According to DFT-r2SCAN, intermetallic Mg$_3$PdGa [Pmmn] has a cell volume per atom of 18.8 Å³/atom. According to DFT-r2SCAN, intermetallic VFe$_2$Pt$_9$ [P4/mmm] has a cell volume per atom of 14.7 Å³/atom. According to DFT-r2SCAN, MgHgZn2Se2S2 [Cm] has a cell volume per atom of 23.5 Å³/atom. According to r2SCAN+D3(BJ), intermetallic CaZn$_3$Al [I4mm] has a cell volume per atom of 18.6 Å³/atom. According to rVV10, AcSbOSe2 [P4/nmm] has a cell volume per atom of 26.3 Å³/atom. According to DFT-r2SCAN, W3SeO12 [R-3] has a cell volume per atom of 11.9 Å³/atom. At the DFT-r2SCAN level, Mg4Zr4Pd3AuIn4 [P-43m] shows a cell volume per atom of 19.5 Å³/atom. At the DFT-r2SCAN level, potassium fluoride (KF) [P6$_3$/mmc] shows a cell volume per atom of 18.7 Å³/atom. Measurements on KF (Fm-3m) find a volume of 19.11 Å³/atom (diffraction). At the HSEsol level, YInAl2 [P4/mmm] shows a cell volume per atom of 20.3 Å³/atom. According to DFT-PBEsol, GeO$_4$Sn [Pmmm] has a cell volume per atom of 10.9 Å³/atom. According to DFT-r2SCAN, intermetallic Zr$_2$CoGa [P2$_1$/m] has a cell volume per atom of 17.9 Å³/atom. According to PET-OMAD-S+D3(BJ) (machine-learned potential), S$_8$Se$_2$Sn$_4$Ti [C2/m] has a cell volume per atom of 20.9 Å³/atom.